Computed values

[PBE] rhombohedral Lu1 O6 Y3 in #148: calculated direct gap Eg^dir = 3.97 eV
[HSE06] hexagonal Mg1 O4 Rb1 V1 in #173: calculated direct gap Eg^dir = 5.53 eV
[HSE06] tetragonal Al1 In1 Mn1 Se4 in #82: calculated direct gap Eg^dir = 2.52 eV
[HSE06] monoclinic Cu3 S3 Sc1 in #11: calculated direct gap Eg^dir = 0.76 eV, theoretical density = 4.67 g cm⁻³, energy relative to competing phases = 37 meV/atom [experiment: Cu3 S3 Sc1 (trigonal, P-3): band gap 1.86 eV (thermal gap from conductivity)]
[r2SCAN] monoclinic O4 Os1 Y1 in #13: calculated direct gap Eg^dir = 1.36 eV
[HSE06] cubic Cl6 Pt1 Rb2 in #225: calculated direct gap Eg^dir = 3.16 eV
[HSE06] Cs3CuAu2Sb2 in C2/m: calculated direct gap Eg^dir = 1.79 eV
[HSE06] monoclinic Be1 C1 O3 in #9: calculated direct gap Eg^dir = 7.98 eV, theoretical density = 2.12 g cm⁻³, energy relative to competing phases = 77 meV/atom
[HSE06] tetragonal B1 F4 Na1 in #121: calculated direct gap Eg^dir = 10.67 eV, theoretical density = 2.50 g cm⁻³, energy relative to competing phases = 8 meV/atom [experiment: B1 F4 Na1 (orthorhombic, Cmcm): density 2.47 g/cm³ (293 K)]
[r2SCAN] orthorhombic Cu1 Fe1 O2 in #33: calculated direct gap Eg^dir = 1.00 eV
[r2SCANh] Tl3SbS3 in R3m: calculated direct gap Eg^dir = 2.29 eV, calculated band-gap energy (incl. SOC) = 2.05 eV, theoretical density = 6.74 g cm⁻³, energy relative to competing phases = -11 meV/atom [experiment: band gap 1.78 eV (optical spectroscopy)]
[r2SCAN+U] tetragonal F6 K2 Ni1 Zn1 in #123: calculated direct gap Eg^dir = 4.94 eV
[HSE06] KLaZr2S6 in C2/m: calculated direct gap Eg^dir = 2.94 eV
[r2SCAN+U+rVV10] monoclinic Br2 Cl4 Cr1 Mn2 in #14: calculated direct gap Eg^dir = 1.43 eV
[PBE] TiSiO4 in P6422: calculated direct gap Eg^dir = 4.14 eV
[HSE06] BaSO4 in I4/mmm: calculated direct gap Eg^dir = 5.45 eV, theoretical density = 1.35 g cm⁻³, energy relative to competing phases = 234 meV/atom [experiment: BaSO4 (barite, Pnma): density 4.5 g/cm³ (pure)]
[r2SCAN+U] trigonal Cl6 Mn1 Re1 in #162: calculated direct gap Eg^dir = 1.89 eV
[HSE06] monoclinic Cs1 F2 Li1 in #15: calculated direct gap Eg^dir = 8.57 eV
[HSE06] orthorhombic Co2 O6 Rb1 Te1 in #40: calculated direct gap Eg^dir = 3.71 eV
[r2SCAN] V2O5 in C2/m: calculated direct gap Eg^dir = 2.71 eV [experiment: V2O5 (Pmmn): smallest direct gap 2.3 eV (powder, diffuse reflectance)]
[HSE06] orthorhombic As1 La1 Mn1 Se1 in #59: calculated direct gap Eg^dir = 0.74 eV
[HSE06] KBC7 in R-3m: calculated direct gap Eg^dir = 0.70 eV
[HSEsol] trigonal Hg2 Mo1 Se2 in #156: calculated direct gap Eg^dir = 0.80 eV, theoretical density = 9.64 g cm⁻³, energy relative to competing phases = 39 meV/atom
[HSE06] tetragonal Cu1 Li1 Mn1 Se2 in #82: calculated direct gap Eg^dir = 2.35 eV, theoretical density = 4.52 g cm⁻³